First-principles data

DFT-HSE06 run on rhombohedral Mg16Co3O19 (space group R-3, rhombohedral) finished: magnetic moment = 0.00 μB per atom
DFT-r2SCAN run on rhombohedral Ga4Ti7O16 (space group R-3m, rhombohedral) (remark: the magnetic order is undecided) finished: magnetic moment = 0.04 μB per atom
DFT-r2SCAN run on monoclinic SrSi4O9 (space group C2/m, monoclinic) finished: energy above competing phases = 35 meV/atom
DFT-r2SCAN run on MnCr2O4 (space group Fd-3m), (100) surface finished: adsorption energy of H2O by r2SCAN = -0.89 eV
DFT-r2SCAN run on Sc3TiC2 (space group Pmma) finished: magnetic moment = 0.00 μB per atom
DFT-r2SCAN run on LaNbO3 (space group Pnma), (210) surface finished: work function = 2.88 eV
HSE06, as a correction to r²SCAN+rVV10 run on tetragonal VO(AsO4) (space group P4/n, tetragonal), (001) surface finished: ionisation energy by HSE06 = 9.89 eV, electron affinity by HSE06 at the most stable face = 6.29 eV
r²SCAN+U run on monoclinic LiCuO2 (space group C2/c, monoclinic) finished: density = 4.67 g/cm³, energy above competing phases = 25 meV/atom
r²SCAN+rVV10 run on ZnReSbO7 (space group P-3) finished: density = 6.00 g/cm³, energy above competing phases = 42 meV/atom, cohesive energy = 4.91 eV/atom
HSE06 with spin-orbit coupling where it matters, at 300 K run on Sr2[B(OH)4](PO4) (space group I-4) finished: density-of-states mass of the electrons in HSE06 = 0.49 mₑ
DFT-r2SCAN run on tetragonal NdCo9Si4 (space group I4/mcm, tetragonal) (remark: 4f moments left out) finished: magnetic moment = 0.72 μB per atom; vs experiment: saturation moment per atom 0.251 μB (2 K, magnetisation at 6 T)
DFT-r2SCAN run on cubic NiPt7 (100) (space group P-43m, cubic) finished: surface energy = 1.96 J/m²